Computed values

Compound & Space group & Case & Functional & Remark & Result & measured \\
\hline
HfTiNbN3 & I4mm & - & OFR2 & - & electronic density of states near the Fermi level (within about 0.2 eV) 0.335 states/eV per atom & - \\
LaMgNi₂Ga₂ & No. 164 & at p = 9 GPa & AM05 & - & electronic density of states near the Fermi level (within about 0.2 eV) 0.577 states/eV per atom & - \\
Zr2Se3Te & P3m1 & on the lattice of Pt2Se3Te & r2SCAN+D3(BJ) & - & electronic density of states near the Fermi level (within about 0.2 eV) 0.189 states/eV per atom & - \\
Ti₂WPt & No. 225 & at the lattice parameters of Ti₂WCu & r2SCAN+rVV10 & - & electronic density of states near the Fermi level (within about 0.2 eV) 0.241 states/eV per atom & - \\
Ti2TaWC4 & P2/m & - & r2SCAN & - & electronic density of states near the Fermi level (within about 0.2 eV) 0.330 states/eV per atom & - \\
ScZrPSe & No. 160 & - & rev-vdW-DF2 & - & electronic density of states near the Fermi level (within about 0.2 eV) 0.302 states/eV per atom; Fermi velocity averaged over the Fermi surface 3.220 10⁵ m/s & - \\
RhPt₅ & No. 12 & - & PBEsol & - & electronic density of states near the Fermi level (within about 0.2 eV) 1.816 states/eV per atom; Hill-averaged shear modulus G_H 85.16 GPa; VRH-averaged elastic modulus E 232.7 GPa; VRH Poisson's ratio 0.366; longitudinal sound velocity v_l (polycrystalline) 4.470 km s⁻¹; S-wave velocity of the polycrystalline material 2.054 km s⁻¹ & - \\
LuInGa & P-6m2 & - & HSE06 & - & electronic density of states near the Fermi level (within about 0.2 eV) 0.344 states/eV per atom; Fermi velocity averaged over the Fermi surface 6.798 10⁵ m/s; Hill-averaged shear modulus G_H 31.08 GPa; VRH-averaged elastic modulus E 80.97 GPa; VRH Poisson's ratio 0.302; longitudinal sound velocity v_l (polycrystalline) 3.477 km s⁻¹ & - \\
LaV₂Si₂C & No. 123 & - & r2SCAN & - & electronic density of states near the Fermi level (within about 0.2 eV) 0.581 states/eV per atom; Hill-averaged shear modulus G_H 113.0 GPa; VRH-averaged elastic modulus E 272.4 GPa; elastic modulus C11 331.1 GPa; elastic modulus C12 84.94 GPa; elastic modulus C13 76.59 GPa & - \\
Ta₃Rh₅ & No. 65 & biaxially strained by +1.6% in the (001) plane & BEEF-vdW & - & electronic density of states near the Fermi level (within about 0.2 eV) 0.849 states/eV per atom; strain energy E_s 5.553 meV/atom; mean in-plane stress σ_∥ (positive = tensile) 3.691 GPa & - \\
Ce₃CrN & No. 221 & - & PBEsol+SOC & - & electronic density of states near the Fermi level (within about 0.2 eV) 2.455 states/eV per atom; maximum local spin moment 3.360 Bohr magnetons; highest atom-resolved orbital moment m_L in absolute value 0.190 Bohr magnetons & - \\
Sc₄AgAl₃ & No. 139 & - & LDA (VWN) & - & electronic density of states near the Fermi level (within about 0.2 eV) 0.709 states/eV per atom & - \\
Mg6RhAg & I4/mmm & - & WC & - & electronic density of states near the Fermi level (within about 0.2 eV) 0.341 states/eV per atom & - \\
RuCuGa₂ & No. 123 & at the lattice parameters of RuIrGa₂ & LDA (VWN) & - & electronic density of states near the Fermi level (within about 0.2 eV) 0.495 states/eV per atom; Fermi velocity averaged over the Fermi surface 5.317 10⁵ m/s & - \\
Sr₆AlFeO₂ & No. 225 & uniaxial [111] strain of -1.5% & WC & - & electronic density of states near the Fermi level (within about 0.2 eV) 1.081 states/eV per atom; spin polarisation in the vicinity of the Fermi level -58.40 %; maximum local spin moment 2.747 Bohr magnetons & - \\
Ga2Se2Te & R3m & on the lattice of Sb2Se2Te & rVV10 & - & electronic density of states near the Fermi level (within about 0.2 eV) 0.507 states/eV per atom & - \\
Ca₅Ga & No. 123 & - & HISS & - & electronic density of states near the Fermi level (within about 0.2 eV) 0.622 states/eV per atom & - \\
ZrZn₂Ge & No. 123 & - & LDA (VWN) & - & electronic density of states near the Fermi level (within about 0.2 eV) 0.330 states/eV per atom; Fermi velocity averaged over the Fermi surface 7.084 10⁵ m/s & - \\
MnFeNi & No. 44 & - & PBEsol & doubtful & electronic density of states near the Fermi level (within about 0.2 eV) 1.021 states/eV per atom; Fermi velocity averaged over the Fermi surface 2.876 10⁵ m/s; Hill-averaged shear modulus G_H 129.4 GPa; VRH-averaged elastic modulus E 316.6 GPa; maximum local spin moment 1.861 Bohr magnetons; VRH Poisson's ratio 0.223 & MnFeNi (alloy, Fm-3m): shear modulus 76.1 GPa (293 K) \\
SnCdSe₂ & No. 59 & at the lattice parameters of SnZnSe₂ & rVV10 & - & electronic density of states near the Fermi level (within about 0.2 eV) 0.047 states/eV per atom & - \\
Pd₇Fe & No. 225 & - & r2SCAN & - & electronic density of states near the Fermi level (within about 0.2 eV) 1.013 states/eV per atom; spin polarisation in the vicinity of the Fermi level -66.11 %; maximum local spin moment 3.634 Bohr magnetons & - \\
Mo₄Pt₃Cu & No. 35 & - & OFR2 & - & electronic density of states near the Fermi level (within about 0.2 eV) 0.653 states/eV per atom & - \\
CaNiCu₂ & No. 160 & - & r2SCAN+rVV10 & - & electronic density of states near the Fermi level (within about 0.2 eV) 0.431 states/eV per atom; Fermi velocity averaged over the Fermi surface 5.820 10⁵ m/s & - \\
Nb2MnRu & Fm-3m & - & HSE06 & doubtful & electronic density of states near the Fermi level (within about 0.2 eV) 0.437 states/eV per atom & - \\